Simulation summary

Calculations on hcp Sn [P63/mmc] (at 4.5 GPa) with SevenNet-0 (machine-learned potential) yield a volume of 25.7 Å³/atom. Measurements on Sn (I41/amd) at ambient pressure find a volume of 27.06 Å³/atom (298 K, diffraction).

Calculations on MnPd [Pm-3m] with LDA yield a volume of 13.5 Å³/atom. In the lab, it shows a volume of 15.63 Å³/atom (diffraction).

Calculations on Ga2ScLaO6 [No. 121] with SevenNet-l3i5 (machine-learned potential) yield a volume of 11.3 Å³/atom.

Calculations on Zn2HgCdTe4 [No. 82] (+1.5% uniaxial strain along [110]) with Stillinger-Weber (force field) yield a volume of 31.2 Å³/atom.

With GGA-PBEsol, we obtain for ScTaNb2Mn2 [Imm2] (-2% biaxial strain in the (001) plane) a volume of 15.7 Å³/atom.

With PET-OMat-S (machine-learned potential), we obtain for Zr5CN4 [C2/m] (+0.8% biaxial strain in the (100) plane) a volume of 12.5 Å³/atom.

With PET-OMat-S (machine-learned potential), we obtain for Mn3PtAu2Sb3 [P3m1] a volume of 21.7 Å³/atom.

Calculations on Nb4TiZrN6 [No. 5] (at 9 GPa) with GGA-PBEsol yield a volume of 10.2 Å³/atom.